cadmium ferrite (CdFe2O4): calculated and measured properties

Highest zone-center phonon (calculated without LO-TO splitting). Calculations give 664 cm⁻¹ with r2SCAN+U. Experiment gives 644 cm⁻¹ (powder, Raman).